Computed values

Compound & Symmetry & System & Theory & Remark & Result & measured \\
\hline
Hf$_3$TaBi$_2$As$_2$ & P3m1 & fixed Hf$_3$ZrBi$_2$As$_2$ cell & HSEsol & - & electronic DOS in a window of about ±0.2 eV centered on the Fermi energy 0.291 states/eV per atom & - \\
MgSn$_2$Cl$_6$ & C2/m & - & GLLB-SC & - & effective mass of electrons 0.70 m₀ & - \\
WCo2Ni & P4/mmm & - & HSE & doubtful: it includes the strain energy of another functional's geometry & ΔH$_f$ 0.45 eV atom⁻¹ & - \\
Pt$_6$GeSi$_2$ & Fmmm & - & r²SCAN & - & a 5.598 Å; cell parameter along the b axis 6.055 Å; length of lattice vector c 16.83 Å; mass density 15.12 g/cc; mean nearest-neighbour (NN) spacing 2.484 Å; shortest Si–X distance (X in the first shell) 2.478 Å & - \\
Ru$_3$Co$_2$Si$_5$ & R$\bar{3}$m & - & GGA-PBEsol & - & volume per atom 11.8 A^3/atom & - \\
SrNiCoSn$_2$ & P4/nmm & (001) in-plane biaxial strain of +1% & CHGNet 0.3.0 (machine-learned potential) & - & volume per atom 21.0 A^3/atom & - \\
Ba$_2$YAgO$_4$ & P4/mmm & - & LMBJ & - & calculated minimum vertical band gap 3.228 eV & - \\
tetragonal CsO$_2$ & - & (001) in-plane biaxial strain of +1.2% & GGA-PBEsol & - & volume per atom 22.7 A^3/atom & unstrained CsO2 (I4/mmm): volume 24.55 Å³/atom (diffraction) \\
AuPbBi & Fddd & - & r²SCAN & - & mass density 12.83 g/cc; mean nearest-neighbour (NN) spacing 3.013 Å; a 6.109 Å; cell parameter along the b axis 9.677 Å; length of lattice vector c 21.48 Å; minimum distance from Au to any other atom 2.918 Å & - \\
monoclinic Ba$_2$BiTaO$_6$ & - & (010) in-plane biaxial strain of +1.5% & HLE16 & doubtful & effective mass of electrons 0.62 m₀ & - \\
TiIr & P4/mmm & uniaxial [001] strain of -0.8% & r²SCAN & doubtful & E(ε) − E(0) 0.876 meV/atom & - \\
ScZrP$_2$ & R$\bar{3}$m & - & N12 & - & minimum optical phonon frequency ω$_{min}$ at the Γ point (imaginary modes negative) 189.6 cm⁻¹ & - \\
VCrIr$_6$ & P4/mmm & - & EV93 & - & net spin moment 0.19 μB/atom & - \\
Ba$_6$MgPbO$_2$ & Fm$\bar{3}$m & (001) in-plane biaxial strain of +2% & HSE & - & calculated electronic band gap 0.00 eV & - \\
Bi$_3$Se$_3$O$_2$ & I4/mmm & - & rev-vdW-DF2 & doubtful: the gap is so narrow that the bands may be inverted & effective mass of electrons 0.19 m₀ & - \\
Co6Pt2SiGe3 & P3m1 & - & GGA-PBEsol & - & mass density 11.28 g/cc; mean nearest-neighbour (NN) spacing 2.362 Å; a 3.952 Å; length of lattice vector c 10.77 Å; Pt-site bond distance averaged over the first neighbor shell 2.784 Å & - \\
Na$_2$SnI$_4$ & Cmmm & - & r²SCAN & doubtful & direction-averaged hole mass m$_h$ (harmonic mean) 1.011 m₀ & - \\
NbIrCo & P6$_3$/mmc & - & HSE12 & - & incompressibility 308 GPa & - \\
ordered Hf$_{0.25}$Zr$_{0.25}$Ti$_{0.5}$Se$_2$ & - & 2D slab, uniaxial ΔL/L$_0$ = +1% along the in-plane direction orthogonal to a shortest lattice vector & N12-SX & - & conduction band minimum below the vacuum level 5.02 eV & - \\
NaTe & P6$_3$/mmc & at a pressure of 0.5 GPa & r²SCAN & doubtful: the cell's symmetry or starting geometry may have kept it from a lower structure & mass density 3.979 g/cc; mean nearest-neighbour (NN) spacing 3.142 Å; average Na-site bond length (6 nearest neighbors) 3.196 Å & - \\
ordered Zr$_{0.5}$Ti$_{1.5}$Si & Fmm2 & - & r²SCAN & - & ΔH$_f$ -0.71 eV atom⁻¹ & - \\
TlInCl$_6$ & C2 & (001) in-plane biaxial strain of -1.2% & HSE06+D3 & - & effective mass of electrons 0.85 m₀ & - \\
Fe2TlTe3 & Cmcm & spins parallel & GGA-PBEsol & - & net spin moment 0.58 μB/atom & - \\
BaNb$_2$O$_6$ & Pmma & - & B3LYP & - & calculated minimum vertical band gap 4.204 eV & BaNb2O6 (C2221): band gap 3.84 eV (powder, diffuse reflectance) \\